Calculated properties

formula	space group	case	experimental value	theory	remark	calculated electronic band gap [eV]
Hf2ZrCN2	Imm2, No. 44	(001)-plane biaxial strain: +2%, cell clamped out of plane	-	DFT (PBEsol)	-	0.00
HfSiZr2O8	I-42m, No. 121	-	-	DFT (PBE)	-	4.02
lanthanum titanium cobalt oxide (La2TiCoO6)	Fm-3m, No. 225	-	-	TPSS	-	0.00
rubidium gold selenide (RbAuSe)	Cmcm, No. 63	under +1.5% shear between [001] and [010]	-	r2SCAN+D3(BJ)	-	2.07
HfTiZr2Se8	C222	-	-	r2SCAN+rVV10	-	0.00
potassium tantalum niobium oxide (K2TaNbO6)	P4/mmm, No. 123	-	KTa0.5Nb0.5O3 (alloy): band gap 3.6 eV	DFT (LDA)	-	1.56
Zn3Se2Te	P3m1, No. 156	-	-	PBE0@PBE	-	2.14
zirconium selenide (ZrSe2)	P4_2/nmc, No. 137	-	ZrSe2 (P-3m1): optical gap 1.2 eV (nominal composition, actually Se-deficient, optical measurements)	DFT (PBEsol)	-	0.40
cubic BaZrO3	Pm-3m, No. 221	-	band gap 5.0 eV (perovskite, powder, optical spectroscopy)	GW (G₀W₀@PBE)	-	4.68
magnesium gallium oxide (Mg4Ga2O7)	P6_3/mmc, No. 194	P = 4 GPa	-	r2SCAN+rVV10	-	3.30
In3GaSe3S	P3m1, No. 156	under biaxial strain of +1.5% in the (0001) plane	-	PBE+D3	doubtful: the gap is so narrow that the bands may be crossed or inverted	0.12
hexagonal LaCl3	P63/m	-1.6% biaxial strain in the (0001) plane	unstrained LaCl3 (P63/m): optical gap 6.53 eV (10 K, luminescence excitation spectrum)	hybrid DFT (HSE06)	-	5.77